Simulation summary

Q: What does MACE-MPA-0 (machine-learned potential) give for CdHgMg3SSe4 in Pm (+1.2% biaxial strain parallel to (001))?
A: The volume is 28 Å³ per atom.

Q: What does PET-MAD-S 1.6 (machine-learned potential) give for CN5V5Zr in P3m1?
A: The volume is 9 Å³ per atom.

Task: estimate the PBE+D3(BJ) result for AuBiS2 in P3m1.
Answer: volume 26 Å³ per atom

Task: estimate the MACE-MPA-0 (machine-learned potential) result for NiSi in F-43m (at 12 GPa).
Answer: volume 15 Å³ per atom
As measured, NiSi (Pnma) at ambient pressure has a volume of 12.15 Å³/atom (diffraction).

Task: estimate the SevenNet-0 (machine-learned potential) result for CuPdSn2 in P-3m1.
Answer: volume 20 Å³ per atom

Task: estimate the r²SCAN+rVV10 result for open-framework Si (Si24) in Cmcm (+3% biaxial strain parallel to (100)).
Answer: volume 23 Å³ per atom
When unstrained Si (Fd-3m) is measured, the volume is 20.02 Å³/atom (diffraction).

Task: estimate the r2SCAN result for SSe2Zn3 in Cmc2_1 (-3% biaxial strain parallel to (100)).
Answer: volume 21 Å³ per atom

Q: What does PBEsol give for As3Ga5P2 in Cm?
A: The volume is 22 Å³ per atom.

Q: What does PBE+D3(BJ) give for MoS4W in Pm (+1.5% biaxial strain parallel to (001))?
A: The volume is 18 Å³ per atom.

Task: estimate the r2SCAN result for TiVCo2Si2 in Pmn21 (-0.75% biaxial strain in the (001) plane).
Answer: volume 12 Å³ per atom

Q: What does PET-OMat-S (machine-learned potential) give for AgAuIn4Sn4 in C2 (+0.8% biaxial strain parallel to (010))?
A: The volume is 26 Å³ per atom.

Q: What does MACE-MPA-0 (machine-learned potential) give for CrMnSe2 in Imm2?
A: The volume is 19 Å³ per atom.

Q: What does rev-vdW-DF2 give for CdO4Sn3 in C2/m (+2.4% biaxial strain parallel to (001))?
A: The volume is 17 Å³ per atom.

Task: estimate the PBE result for HgMnSe2 in R3m (remark: not the ground state).
Answer: volume 28 Å³ per atom

Task: estimate the PBE+D3(BJ) result for Re4S4Se3Te in P3m1.
Answer: volume 19 Å³ per atom

Task: estimate the MACE-MPA-0 (machine-learned potential) result for As2AuMnSr in I-4m2.
Answer: volume 22 Å³ per atom

Q: What does MACE-MPA-0 (machine-learned potential) give for NbSb2 in C2/m (+1.6% biaxial strain parallel to (010))?
A: The volume is 23 Å³ per atom.
In experiments on unstrained NbSb2 (C2/m), the volume is 22.25 Å³/atom (130 K, diffraction).

Q: What does SevenNet-0 (machine-learned potential) give for BaCaF2Cl2 in P4mm (+0.8% uniaxial strain along [001])?
A: The volume is 21 Å³ per atom.

Q: What does r2SCAN give for InAlPAs in R3m?
A: The volume is 24 Å³ per atom.

Q: What does PBEsol give for FMnSbSr in P4/nmm?
A: The volume is 21 Å³ per atom.

Task: estimate the MACE-MPA-0 (machine-learned potential) result for wurtzite MgTe in P63mc.
Answer: volume 34 Å³ per atom
Experimentally, MgTe (P63mc) has a volume of 32.42 Å³/atom (diffraction).

Task: estimate the PET-MAD-S 1.6 (machine-learned potential) result for Pb4SeTe5Zn2 in Pm.
Answer: volume 34 Å³ per atom

Q: What does Vashishta (force field) give for α-quartz SiO2 in P3221 (-1.2% biaxial strain in the (0001) plane)?
A: The volume is 12 Å³ per atom.
Measurements on unstrained SiO2 (P3121) find a volume of 12.56 Å³/atom (diffraction).

Task: estimate the SevenNet-0+D3(BJ) (machine-learned potential) result for GaIn2O6Sc in R-3 (100% unlike-species pairs, R-3 ordering).
Answer: volume 12 Å³ per atom

Task: estimate the rev-vdW-DF2 result for Ge3Si3Sn2 in P3m1 (at a pressure of 4 GPa).
Answer: volume 24 Å³ per atom

Q: What does PBEsol give for calcite-type BGaO3?
A: The volume is 9 Å³ per atom.
Experimentally, it has a volume of 8.53 Å³/atom (100 K, diffraction).

Task: estimate the PET-OMat-S (machine-learned potential) result for SnSi4C5 in R3m (+2% biaxial strain in the (10-10) plane).
Answer: volume 12 Å³ per atom

Task: estimate the PBEsol result for AsIn2P in P3m1.
Answer: volume 27 Å³ per atom

Task: estimate the PET-OMat-S (machine-learned potential) result for NaORb in P4/nmm (at a pressure of 6 GPa).
Answer: volume 19 Å³ per atom

Q: What does PW91 give for anatase-type O2Sn?
A: The volume is 15 Å³ per atom.
As measured, O2Sn (P42/mnm) has a volume of 11.92 Å³/atom (diffraction).

Q: What does PBE give for tetragonal CsO2?
A: The volume is 25 Å³ per atom.
In experiments on it, the volume is 24.55 Å³/atom (diffraction).

Task: estimate the PBE result for Si8TaTi2Zr in C222.
Answer: volume 15 Å³ per atom